Formula, Symmetry, Case, Method, Remark, Heat of formation [eV per atom], measured
As3Ga3InN, Amm2, -, r²SCAN+SOC, doubtful: it includes the strain energy of another functional's geometry, -0.1, -
Au2MgPd3, P-3m1, -, r²SCAN+rVV10, -, -0.4, -
BaCa2La, P4/mmm, -, HSE, doubtful: it includes the strain energy of another functional's geometry, 0.1, -
KLi5Bi2, P3m1, -, r²SCAN, -, -0.6, -
Co3CuNb2, R-3m, -, SevenNet-l3i5 (machine-learned potential), -, -0.1, -
AlGeO8Sc3, Cm, -, r²SCAN+rVV10, -, -3.2, -
hexagonal GaP, -, -, rSCAN, -, -0.5, "GaP (F-43m): formation enthalpy = -103 kJ/mol (from red phosphorus, at 298 K, by solution calorimetry in liquid tin)"
Ge2MnSe4, R-3m, -, SOGGA, doubtful: it includes the strain energy of another functional's geometry, -0.3, -
AsMg2Na2Sb, P4/nmm, "SL with (m, n) = (2, 2)", r²SCAN, -, -0.7, -
Ti5TaN6, P-3m1, -, r²SCAN, -, -1.8, -
CdS2Zn, I-42d, -, MACE-MPA-0 (machine-learned potential), -, -0.7, -
GeSiSn2, Imm2, -, TPSS, doubtful: it includes the strain energy of another functional's geometry, 0.1, -
Ba2I6NaTl, R3, -, LDA, doubtful: it includes the strain energy of another functional's geometry, -1.7, -
YbPdAu4, F-43m, -, r²SCAN, doubtful: two programs disagree under PBEsol, -0.5, -
IOY, R-3m, -, r²SCAN+D3(BJ)-ATM, -, -3.1, -
Sb3ScSe4Te2, Cm, -, r²SCAN+D3(BJ), -, -0.6, -
AlRuZr, P-62m, -, SCAN+rVV10, -, -0.8, -
Ca2CdSe4Te2Zn3, P1, -, r²SCAN+D3(BJ), doubtful: it includes the strain energy of another functional's geometry, -1.1, -
GeIrTi, P-6m2, -, AM05, -, -0.8, -
AlGa3InSb5, Imm2, -, GGA-PBEsol, -, -0.1, -
HfO2, C2/m, -, LDA, doubtful: it includes the strain energy of another functional's geometry, -3.9, HfO2 (phase not stated): formation enthalpy = -1113.5 kJ/mol (298 K)
CaN4Si2Zn, I-4, -, MS1, -, -0.9, -
ZrAgPdAu, Pmmm, -, GGA-PBEsol, -, -0.3, -
AlHf2Ti, Fm-3m, -, HSE, doubtful, -0.2, -